Simulation summary

Calculations on Zr2N2Se (space group No. 164) (temperature: 300) with Boltzmann equation in PET-MAD (on a structure that the potential relaxed and DFT didn't) yield an average lattice thermal conductivity at 300 K from the Boltzmann transport equation with a machine-learned potential of 12.30 W m-1 K-1, a BTE-calculated κ_latt in the direction of easiest heat flow at 300 K (ML interatomic potential) of 14.20 W m-1 K-1, a lattice thermal conductivity along the least conductive direction at 300 K (BTE, machine-learned potential) of 8.60 W m-1 K-1, a κ_L,max/κ_L,min at 300 K (MLIP, BTE) of 1.65, an isotropic average of κ_l at 300 K in the absence of isotopic disorder (MLFF-based Boltzmann transport calculation) of 13.00 W m-1 K-1 and a phonon ⟨Γ/ω⟩ at 300 K (MLIP, BTE) of 1.1 %.
With HSE06 hybrid DFT, we obtain for sodium tin arsenide (NaSnAs) (space group No. 186) a calculated direct band gap of 1.24 eV. Experimentally, NaSnAs (P63mc) has a smallest direct gap of 0.76 eV (powder, diffuse reflectance).
Calculations on copper vanadium oxide (Cu3VO4) (space group No. 121) with r2SCAN+rVV10 yield a lowest optical phonon frequency at Γ of -57 cm-1 and a maximum zone-center phonon frequency with LO-TO splitting of 759 cm-1.
Calculations on the Ba-In-Ga compound Ba2In3Ga (space group No. 8) with PBEsol with the coupling to phonons yield a Sommerfeld coefficient of 3.63 mJ/(mol K²).
Calculations on the Na-Sr-Pd-Bi compound Na2SrPdBi4 (space group No. 129) (wavelength: 633, thickness: 10) with r2SCAN+rVV10 yield a yellowness (b*) of 18, a C* of 19, a solar absorptance α_s (flat surface) of 32 %, a daylight transmission through a film of thickness 10 nm of 63 % and a width of the spectral range with hyperbolic behavior of 0.23 eV.
Calculations on elpasolite AgCs2SbCl6 with an optimally tuned hybrid with spin-orbit coupling yield a calculated bandgap energy of 3.04 eV.
With r2SCAN meta-GGA, we obtain for Be7SiN6 (space group Pmn21) a ΔH_f of -1.23 eV atom⁻¹.
With r2SCAN meta-GGA, we obtain for AgGaSiSe4 (space group I-4) a calculated density of 4.98 g/cc, an energy above the convex hull of competing phases of 2 meV per atom and a cohesive energy (E_coh) of 3.46 eV atom⁻¹. As measured, AgGaSiSe4 (orthorhombic) has a density of 5.003 g/cm³ (180 K, calculated from X-ray cell).